{"compound": "LiNi2Au9", "space_group": "P-3m1", "method": "MACE-MPA-0 (machine-learned potential)", "remark": "without LO-TO splitting", "highest-frequency Γ mode without LO–TO splitting [cm⁻¹]": 266}
{"compound": "In5AlP6", "space_group": "R3, #146", "method": "PBE0", "calculated electronic band gap [eV]": 2.48}
{"compound": "Na2AgPO4", "space_group": "I-42m", "method": "GGA-PBEsol", "harmonic mean of the directional hole effective masses [m0]": 1.738, "Voigt–Reuss–Hill shear modulus [GPa]": 21.37, "VRH Young's modulus [GPa]": 57.93, "elastic stiffness constant C11 [GPa]": 94.62, "elastic stiffness constant C12 [GPa]": 64.81}
{"compound": "Co4NiPtGa6", "space_group": "I4/mmm, #139", "method": "SevenNet-0 (machine-learned potential)", "remark": "doubtful: it relaxed to a cell whose proportions differ from the given one's by over 8%", "heat of formation [eV/atom]": -0.35}
{"compound": "GaAl2PAs2", "space_group": "P3m1, #156", "system": "ε_biax = -1.2% in the (0001) plane", "method": "r²SCAN", "elastic strain energy [meV/atom]": 3.802, "mean biaxial stress (tension positive) [GPa]": -2.309}
{"compound": "ordered OsSi0.75Ge0.25", "space_group": "R3, #146", "method": "r²SCAN", "remark": "without LO-TO splitting", "highest-frequency Γ mode without LO–TO splitting [cm⁻¹]": 471}
{"compound": "In2Ga5P7", "space_group": "R3m, #160", "method": "r²SCAN", "minimum optical phonon frequency ω_min at the Γ point (imaginary modes negative) [cm⁻¹]": 39.45, "directionally averaged lattice thermal conductivity κL at 300 K [W/(m·K)]": 36.80, "phonon thermal conductivity perpendicular to the c-axis at 300 K [W/(m·K)]": 43.19, "c-axis component of the lattice thermal conductivity tensor at 300 K [W/(m·K)]": 24.03, "direction-averaged lattice contribution to the thermal conductivity at 300 K with every element isotopically pure [W/(m·K)]": 38.27}
{"compound": "zinc-blende CdS", "space_group": "F-43m", "system": "+2.4% uniaxial strain along [111]", "method": "r²SCAN", "remark": "without LO-TO splitting", "highest-frequency Γ mode without LO–TO splitting [cm⁻¹]": 224, "measured": "CdS (F-43m): highest zone-centre phonon 246 cm⁻¹ (film, 4.1 nm, 100 K, in situ resonant Raman)"}